First-principles data

| formula | space group | system | method | result | measured |
|---|---|---|---|---|---|
| FeLiI4 | #82 | - | r2SCAN50 | largest spin moment on one atom 4.118 μB | - |
| NiNaO2 | #14 | shear strain of +4.5% between the [100] and [010] directions | hybrid DFT (HSE06) | largest spin moment on one atom 0.894 μB; energy relative to the unstrained cell 3.823 meV/atom; shear stress 2.799 GPa | unstrained NiNaO2 (monoclinic Jahn-Teller distorted layered structure, C2/m): ordered moment = 1 μB (powder, for Ni, neutron diffraction) |